DFT results

I1 O4 Sc2 Tm1 [P4/mmm, No. 123] | r2SCAN | cell volume per atom 16 Å³ per atom
As1 Ga1 In1 N1 [Pmn2<sub>1</sub>, No. 31] | PET-OMat-S (machine-learned potential) | cell volume per atom 19 Å³ per atom
1T-PtS2 [P-3m1] | LDA (remark: doubtful: it relaxed to a cell whose proportions differ from the given one's by over 8%) | cell volume per atom 17 Å³ per atom [experiment: volume = 18.26 Å³/atom (diffraction)]
Cd2AgGaTe4 [I-42m] | PET-OMAD-S (machine-learned potential) | cell volume per atom 32 Å³ per atom
Se1 Te1 Zr1 [P-3m1, No. 164] | r2SCAN+D3(BJ) | cell volume per atom 28 Å³ per atom
ordered Ba<sub>0.5</sub>Sr<sub>0.25</sub>Ca<sub>0.25</sub> [Cmmm, No. 65] | AM05 | cell volume per atom 50 Å³ per atom
Ge1 Si2 Sn3 [Imm2, No. 44] | PBE0-1/3 | cell volume per atom 27 Å³ per atom
Ba2ZrNbO6 [Fm-3m] | TM | cell volume per atom 14 Å³ per atom
B2 AuMg [Pm-3m] | BEEF-vdW | cell volume per atom 18 Å³ per atom [experiment: volume = 17.31 Å³/atom (diffraction)]
Ir2CoNi [I-4m2] | BEEF-vdW | cell volume per atom 13 Å³ per atom
Cs2 S4 Sr1 Zn2 [C2/m, No. 12] | PET-OMAD-S+D3(BJ) (machine-learned potential) | cell volume per atom 25 Å³ per atom
Al2 B3 N5 [I-4m2, No. 119], at a pressure of 5 GPa | r2SCAN | cell volume per atom 7 Å³ per atom
Al5 Ga1 P5 Sb1 [P3m1, No. 156] | r2SCAN | cell volume per atom 22 Å³ per atom
Ca1 Rh3 Sr1 Zn1 [R3m, No. 160] | r2SCAN | cell volume per atom 18 Å³ per atom
CuMg2As2O8 [P-1] | PBEsol | cell volume per atom 12 Å³ per atom
Cu3 O1 [P-31m, No. 162] | r2SCAN+D4 | cell volume per atom 11 Å³ per atom
Hf1 N3 Nb1 Zr1 [P3m1, No. 156], biaxially strained by -0.75% in the (0001) plane | rev-vdW-DF2 | cell volume per atom 11 Å³ per atom
Ru3 Si2 Ta1 [P4/mmm, No. 123] | r2SCAN | cell volume per atom 13 Å³ per atom
Mg1 Pd1 Rh1 Y1 [F-43m, No. 216] | SG4 | cell volume per atom 18 Å³ per atom
Al1 Pd7 [Fm-3m, No. 225] | PBEsol | cell volume per atom 14 Å³ per atom
ordered Sc<sub>0.75</sub>In<sub>0.25</sub>N [P4/mmm, No. 123], +0.5% uniaxial deformation along [001] | r2SCAN | cell volume per atom 12 Å³ per atom
C1 N2 Ni1 [R-3m, No. 166], biaxially strained by -4.5% in the (0001) plane | MACE-MPA-0 (machine-learned potential) | cell volume per atom 9 Å³ per atom [experiment: unstrained C1 N2 Ni1 (P63/mmc): volume = 9.98 Å³/atom (293 K, diffraction)]
As4 Ge1 Mg2 Si1 [I-4, No. 82] | SG4 | cell volume per atom 24 Å³ per atom
C1 Hf1 N2 Zr2 [Imm2, No. 44] | r2SCAN+rVV10 | cell volume per atom 12 Å³ per atom
Br2 Cl1 In1 Mg1 [P4/mmm, No. 123], +3% uniaxial deformation along [110] | PBEsol | cell volume per atom 27 Å³ per atom
ullmannite-type IrSbSe | MACE-MPA-0 (machine-learned potential) | cell volume per atom 20 Å³ per atom
B2 ScCu [Pm-3m] | PET-OMAD-S (machine-learned potential) | cell volume per atom 17 Å³ per atom [experiment: volume = 17.26 Å³/atom (diffraction)]
Cu2O [Fd-3m] | SevenNet-0 (machine-learned potential) | cell volume per atom 25 Å³ per atom [experiment: Cu2O (Pn-3m): volume = 12.96 Å³/atom (diffraction)]
C1 Ga1 Ta3 [Cmcm, No. 63] | HSE03 | cell volume per atom 15 Å³ per atom
Be2 S5 Sn1 Zn2 [Imm2, No. 44] | PBEsol | cell volume per atom 18 Å³ per atom
Mg1 O4 Sc2 [R3m, No. 160] | PBEsol | cell volume per atom 12 Å³ per atom
Pt4 S4 Si3 Sn1 [P1, No. 1] | r2SCAN | cell volume per atom 17 Å³ per atom